Calculated properties

Task: estimate the r²SCAN shifted to the HSE06 gap result for BiWSbO₆ [C2].
Answer: long-wavelength limit of the optical refractive index n∞ 2.28, electronic part of the relative permittivity (εel) 5.18, index of refraction n for 589 nm light 2.36, static electronic birefringence 0.056, Δn at 589 nm 0.069 and constringence 22

Q: What does r²SCAN+rVV10 shifted to the HSE06 gap give for Cs₃Na₃CdCl₈ [R3̄m]?
A: The long-wavelength limit of the optical refractive index n∞ is 1.62, the electronic part of the relative permittivity (εel) is 2.63, the index of refraction n for 589 nm light is 1.64, the static electronic birefringence is 0.013, the Δn at 589 nm is 0.014 and the constringence is 45.

Q: What does r²SCAN+U shifted to the HSE06 gap give for CaCoF5 [P21/c]?
A: The long-wavelength limit of the optical refractive index n∞ is 1.52, the electronic part of the relative permittivity (εel) is 2.30, the index of refraction n for 589 nm light is 1.54, the static electronic birefringence is 0.049, the Δn at 589 nm is 0.056 and the constringence is 31.

Q: What does r²SCAN+U shifted to the HSE06 gap give for Rb3UO4 [Cmmm]?
A: The long-wavelength limit of the optical refractive index n∞ is 1.80, the electronic part of the relative permittivity (εel) is 3.26, the index of refraction n for 589 nm light is 1.84, the static electronic birefringence is 0.122, the Δn at 589 nm is 0.131 and the constringence is 32.

Q: What does r²SCAN+rVV10 shifted to the HSE06 gap give for Ba4RhAsBr2 [P2/m]?
A: The long-wavelength limit of the optical refractive index n∞ is 2.73, the electronic part of the relative permittivity (εel) is 7.46, the index of refraction n for 589 nm light is 3.59, the static electronic birefringence is 0.169, the Δn at 589 nm is 0.581 and the optical absorption edge at 1 μm⁻¹ (direct transitions only) is 1.58 eV.

Task: estimate the r²SCAN+rVV10 shifted to the HSE06 gap result for CsLiZn2Cl6 [C2/c].
Answer: long-wavelength limit of the optical refractive index n∞ 1.68, electronic part of the relative permittivity (εel) 2.84, index of refraction n for 589 nm light 1.71, static electronic birefringence 0.035, Δn at 589 nm 0.037 and constringence 45

Task: estimate the r²SCAN shifted to the HSE06 gap result for silver selenate (Ag₂SeO₄) [I4̄2m].
Answer: long-wavelength limit of the optical refractive index n∞ 1.87, electronic part of the relative permittivity (εel) 3.51, index of refraction n for 589 nm light 1.92, static electronic birefringence 0.024, Δn at 589 nm 0.034 and optical absorption edge at 1 μm⁻¹ (direct transitions only) 3.11 eV

Q: What does r²SCAN shifted to the HSE06 gap give for NaCa₄F₁₀ [C2/m]?
A: The long-wavelength limit of the optical refractive index n∞ is 1.57, the electronic part of the relative permittivity (εel) is 2.46, the index of refraction n for 589 nm light is 1.68, the static electronic birefringence is 0.374, the Δn at 589 nm is 0.625 and the optical absorption edge at 1 μm⁻¹ (direct transitions only) is 2.89 eV.

Q: What does r²SCAN shifted to the HSE06 gap give for KNpN₂ [C2/m]?
A: The long-wavelength limit of the optical refractive index n∞ is 2.26, the electronic part of the relative permittivity (εel) is 5.11, the index of refraction n for 589 nm light is 2.37, the static electronic birefringence is 0.624, the Δn at 589 nm is 0.699 and the constringence is 11.

Task: estimate the r²SCAN+U shifted to the HSE06 gap result for K₂Mn₃(HPO₃)₄ [R3̄m].
Answer: long-wavelength limit of the optical refractive index n∞ 1.66, electronic part of the relative permittivity (εel) 2.75, index of refraction n for 589 nm light 1.67, static electronic birefringence 0.012, Δn at 589 nm 0.012 and constringence 61

Task: estimate the r²SCAN shifted to the HSE06 gap result for clinoenstatite (magnesium metasilicate).
Answer: long-wavelength limit of the optical refractive index n∞ 1.62, electronic part of the relative permittivity (εel) 2.64, index of refraction n for 589 nm light 1.64, static electronic birefringence 0.009, Δn at 589 nm 0.009 and constringence 82
In experiments on MgSiO3 (P21/c), the refractive index is 1.66 (clinoenstatite, at 589 nm) and the size of the birefringence is 0.009 (clinoenstatite, single crystal, at 589 nm). In experiments on MgSiO3 (Pbca), the electronic permittivity is 2.76 (along a, 60 K, polarised infrared reflectance).

Q: What does r²SCAN shifted to the HSE06 gap give for Pt₅In₂S₆ [P2₁/c]?
A: The long-wavelength limit of the optical refractive index n∞ is 4.05, the electronic part of the relative permittivity (εel) is 16.4, the index of refraction n for 589 nm light is 3.93, the static electronic birefringence is 0.287, the Δn at 589 nm is 0.573 and the optical absorption edge at 1 μm⁻¹ (direct transitions only) is 0.79 eV.

Q: What does r²SCAN+rVV10 shifted to the HSE06 gap give for Cs₄Th₂(P₂S₆)₃ [P1̄]?
A: The long-wavelength limit of the optical refractive index n∞ is 2.23, the electronic part of the relative permittivity (εel) is 4.98, the index of refraction n for 589 nm light is 2.33, the static electronic birefringence is 0.152, the Δn at 589 nm is 0.175 and the constringence is 16.

Task: estimate the r²SCAN shifted to the HSE06 gap result for La₂CdRhO₆ [P2₁/c].
Answer: long-wavelength limit of the optical refractive index n∞ 2.54, electronic part of the relative permittivity (εel) 6.45, static electronic birefringence 0.363, Δn at 589 nm 1.535, optical absorption edge at 1 μm⁻¹ (direct transitions only) 1.57 eV and computed optical absorption onset relative to Eg 0.10 eV

Task: estimate the r²SCAN+U shifted to the HSE06 gap result for LiCo₂P₃O₁₀ [P2₁/m].
Answer: long-wavelength limit of the optical refractive index n∞ 1.68, electronic part of the relative permittivity (εel) 2.81, index of refraction n for 589 nm light 1.69, static electronic birefringence 0.023, Δn at 589 nm 0.025 and constringence 66

Task: estimate the r²SCAN shifted to the HSE06 gap + spin-orbit coupling result for Ba₄BiAsBr₂ [P2/m].
Answer: long-wavelength limit of the optical refractive index n∞ 2.55, electronic part of the relative permittivity (εel) 6.49, index of refraction n for 589 nm light 2.72, static electronic birefringence 0.062, Δn at 589 nm 0.229 and optical absorption edge at 1 μm⁻¹ (direct transitions only) 1.13 eV

Task: estimate the r²SCAN shifted to the HSE06 gap result for sodium hexafluoroniobate (NaNbF₆) [R3̄].
Answer: long-wavelength limit of the optical refractive index n∞ 1.43, electronic part of the relative permittivity (εel) 2.05, index of refraction n for 589 nm light 1.44, static electronic birefringence 0.000, Δn at 589 nm 0.000 and constringence 53

Task: estimate the r²SCAN+rVV10 shifted to the HSE06 gap result for CaSnSiS₄ [P2₁/m].
Answer: long-wavelength limit of the optical refractive index n∞ 2.55, electronic part of the relative permittivity (εel) 6.50, index of refraction n for 589 nm light 2.73, static electronic birefringence 0.149, Δn at 589 nm 0.220 and optical absorption edge at 1 μm⁻¹ (direct transitions only) 3.18 eV

Q: What does r²SCAN+rVV10 shifted to the HSE06 gap give for Cs₃Y₃ZrS₈ [R3̄m]?
A: The long-wavelength limit of the optical refractive index n∞ is 2.20, the electronic part of the relative permittivity (εel) is 4.84, the index of refraction n for 589 nm light is 2.33, the static electronic birefringence is 0.101, the Δn at 589 nm is 0.137 and the optical absorption edge at 1 μm⁻¹ (direct transitions only) is 3.08 eV.

Task: estimate the r²SCAN+rVV10 shifted to the HSE06 gap result for KGdZnTe₃ [Cmcm].
Answer: long-wavelength limit of the optical refractive index n∞ 2.60, electronic part of the relative permittivity (εel) 6.79, index of refraction n for 589 nm light 2.94, static electronic birefringence 0.151, Δn at 589 nm 0.316 and optical absorption edge at 1 μm⁻¹ (direct transitions only) 2.30 eV

Q: What does r²SCAN shifted to the HSE06 gap give for rubidium hydroxide (RbOH) [Cmc2₁]?
A: The long-wavelength limit of the optical refractive index n∞ is 1.57, the electronic part of the relative permittivity (εel) is 2.46, the index of refraction n for 589 nm light is 1.58, the static electronic birefringence is 0.014, the Δn at 589 nm is 0.013 and the constringence is 54.

Q: What does r²SCAN+rVV10 shifted to the HSE06 gap give for Rb6AuBr3Cl2 [C2/m]?
A: The long-wavelength limit of the optical refractive index n∞ is 1.69, the electronic part of the relative permittivity (εel) is 2.85, the index of refraction n for 589 nm light is 1.74, the static electronic birefringence is 0.007, the Δn at 589 nm is 0.013 and the constringence is 20.

Q: What does r²SCAN shifted to the HSE06 gap give for AgBi₂F₈ [C2/m]?
A: The long-wavelength limit of the optical refractive index n∞ is 1.89, the electronic part of the relative permittivity (εel) is 3.58, the index of refraction n for 589 nm light is 2.18, the static electronic birefringence is 0.204, the Δn at 589 nm is 0.512 and the optical absorption edge at 1 μm⁻¹ (direct transitions only) is 2.21 eV.

Q: What does r²SCAN shifted to the HSE06 gap give for BiPdO3 [P21/m]?
A: The long-wavelength limit of the optical refractive index n∞ is 3.16, the electronic part of the relative permittivity (εel) is 9.98, the index of refraction n for 589 nm light is 4.04, the static electronic birefringence is 0.128, the Δn at 589 nm is 0.255 and the optical absorption edge at 1 μm⁻¹ (direct transitions only) is 1.59 eV.

Task: estimate the r²SCAN shifted to the HSE06 gap result for CoRhTiSe₄ [Cm].
Answer: long-wavelength limit of the optical refractive index n∞ 4.56, electronic part of the relative permittivity (εel) 20.8, index of refraction n for 589 nm light 4.05, static electronic birefringence 0.305, Δn at 589 nm 0.601 and optical absorption edge at 1 μm⁻¹ (direct transitions only) 0.79 eV

Q: What does r²SCAN shifted to the HSE06 gap give for Ag₂WTe₄O₁₂ [C2/c]?
A: The long-wavelength limit of the optical refractive index n∞ is 2.17, the electronic part of the relative permittivity (εel) is 4.70, the index of refraction n for 589 nm light is 2.24, the static electronic birefringence is 0.090, the Δn at 589 nm is 0.106 and the constringence is 21.

Q: What does r²SCAN+rVV10 shifted to the HSE06 gap give for C₂₄H₁₀F₁₀Hg [P1̄]?
A: The long-wavelength limit of the optical refractive index n∞ is 1.80, the electronic part of the relative permittivity (εel) is 3.25, the index of refraction n for 589 nm light is 1.86, the static electronic birefringence is 0.498, the Δn at 589 nm is 0.574 and the constringence is 18.

Task: estimate the r²SCAN+rVV10 shifted to the HSE06 gap result for (NH₄)₂Mo₄O₁₃ [P1̄].
Answer: long-wavelength limit of the optical refractive index n∞ 2.04, electronic part of the relative permittivity (εel) 4.15, index of refraction n for 589 nm light 2.10, static electronic birefringence 0.043, Δn at 589 nm 0.046 and constringence 24

Q: What does r²SCAN+U shifted to the HSE06 gap give for Li₅Fe₃O₂F₁₀ [P1]?
A: The long-wavelength limit of the optical refractive index n∞ is 1.62, the electronic part of the relative permittivity (εel) is 2.64, the index of refraction n for 589 nm light is 1.66, the static electronic birefringence is 0.117, the Δn at 589 nm is 0.147 and the constringence is 20.

Task: estimate the r²SCAN+rVV10 shifted to the HSE06 gap result for K3HBrCl [P21/m].
Answer: long-wavelength limit of the optical refractive index n∞ 1.58, electronic part of the relative permittivity (εel) 2.49, index of refraction n for 589 nm light 1.60, static electronic birefringence 0.009, Δn at 589 nm 0.011 and constringence 33

Task: estimate the r²SCAN+rVV10 shifted to the HSE06 gap result for PaBr₃Cl [Cmcm].
Answer: long-wavelength limit of the optical refractive index n∞ 1.84, electronic part of the relative permittivity (εel) 3.40, index of refraction n for 589 nm light 1.88, static electronic birefringence 0.176, Δn at 589 nm 0.194 and constringence 32

Task: estimate the r²SCAN+U shifted to the HSE06 gap result for FePtSbO6 [P-31c].
Answer: long-wavelength limit of the optical refractive index n∞ 2.38, electronic part of the relative permittivity (εel) 5.66, index of refraction n for 589 nm light 2.53, static electronic birefringence 0.146, Δn at 589 nm 0.153 and optical absorption edge at 1 μm⁻¹ (direct transitions only) 2.77 eV